DFT results

## Bi2SeTe2, nanosheet, two layers, turned 180°, Te over Te
PBE+D3 results
calculated band gap E_g: 0.7 eV

## GaAlAsSb (space group R3m)
HSE06@PBE results
calculated band gap E_g: 1.0 eV

## LiAlS2 (space group P3m1)
PBEsol results
calculated band gap E_g: 1.4 eV

## ZrSnGeSiO8 (space group Pm), 2 + 2 superlattice
HSE06@PBE results
calculated band gap E_g: 3.8 eV

## CuPt-ordered Ga2PAs
PBE results
calculated band gap E_g: 0.6 eV
expt.: Ga2PAs (alloy, F-43m): band gap = 2.0 eV (300 K)

## InGa2AlP4 (space group Pm)
GW (G0W0 from PBE) results
calculated band gap E_g: 2.0 eV

## WS2, nanosheet, two layers, parallel, S over S
HSE06@PBE results
calculated band gap E_g: 2.2 eV

## Ag5CuInSn (space group Pm), 2 + 2 superlattice
LDA results
calculated band gap E_g: 0.0 eV

## PdFePtNi (space group Pmmm)
PBE results
calculated band gap E_g: 0.0 eV

## L21 Co2MnTi
RPBE results
calculated band gap E_g: 0.0 eV

## HgZnSeTe (space group P3m1)
mBJ results
calculated band gap E_g: 0.5 eV

## WSTe, nanosheet, two layers, turned 180°, S over W
PBEsol results
remark: doubtful: the gap is so narrow that the bands may be crossed or inverted
calculated band gap E_g: 0.0 eV

## CoNiCu2 (space group P4mm)
SCAN results
calculated band gap E_g: 0.0 eV

## HfSSe (space group P3m1)
GW (G0W0 from PBE) results
calculated band gap E_g: 1.3 eV

## cubic perovskite SrZrO3
PBE0+D3(BJ) results
calculated band gap E_g: 5.7 eV

## In2AlGaSSe3 (space group P3m1), 1 + 1 superlattice
HSE06@PBE results
calculated band gap E_g: 1.3 eV

## ZnCdO2 (space group P-4m2)
HSE06 results
calculated band gap E_g: 1.5 eV

## WMoNi6 (space group P-6m2)
PBE results
calculated band gap E_g: 0.0 eV

## CoZnOTe (space group P3m1)
LDA+U results
calculated band gap E_g: 0.0 eV

## SiGe (space group Pmma), 4 + 4 superlattice
PW91 results
calculated band gap E_g: 0.4 eV
expt.: Si0.5Ge0.5 (alloy, amorphous): optical gap = 1.43 eV (film, hydrogenated a-Si,Ge:H, about 50 at.% Ge, magnetron sputtered, Tauc plot)

## InGaTe2, nanosheet
LDA results
calculated band gap E_g: 1.2 eV

## In2MnAlO6 (space group P-3m1), 2 + 2 superlattice
PBEsol results
calculated band gap E_g: 0.0 eV

## anatase TiO2 (space group I41/amd)
HSEsol results
calculated band gap E_g: 3.5 eV
expt.: band gap = 3.2 eV (anatase)

## FeCoPt2Pd2Ni2 (space group Pmmm), 1 + 1 superlattice
PBE results
calculated band gap E_g: 0.0 eV

## Al2AsSb (space group R3m)
PBEsol results
calculated band gap E_g: 0.5 eV

## Tl2O, nanosheet, two layers, turned 180°, Tl over Tl
HSE06@PBE results
calculated band gap E_g: 1.1 eV

## RbKNb2O6 (space group P4mm), 1 + 1 superlattice
SCAN results
calculated band gap E_g: 2.0 eV

## K2BrI (space group C2/m)
RPBE+D3(BJ) results
calculated band gap E_g: 4.5 eV

## Fe2Rh2N (space group P4/mmm)
PBE results
calculated band gap E_g: 0.0 eV

## CsKSn2P2 (space group P3m1), 2 + 2 superlattice
PBEsol results
calculated band gap E_g: 0.7 eV

## BiScO3 (space group R3m)
GW (G0W0 from PBE) results
calculated band gap E_g: 3.8 eV

## TaNb5C3N3 (space group P-62m), 2 + 2 superlattice
PBEsol results
calculated band gap E_g: 0.0 eV